SiC3H9Cl (P21/m): calculated and measured properties

Volume. Calculations give 10.84 Å³/atom with r²SCAN+D3(BJ), 10.85 Å³/atom with PET-OMat-S+D3(BJ) (machine-learned potential), 10.77 Å³/atom with r²SCAN+rVV10, 10.23 Å³/atom with PET-OMAD-S+D3(BJ) (machine-learned potential), 10.98 Å³/atom with r²SCAN+D3(BJ)-ATM, 10.65 Å³/atom with rVV10, 11.19 Å³/atom with HSE06+D3, 10.72 Å³/atom with PET-MAD-S 1.6+D3(BJ) (machine-learned potential), 10.43 Å³/atom with SCAN+rVV10, 11.02 Å³/atom with r²SCAN+D4, 10.77 Å³/atom with r²SCAN+rVV10+SOC and 10.27 Å³/atom with SevenNet-0+D3(BJ) (machine-learned potential). In the lab it is 11.72 Å³/atom (157 K, diffraction).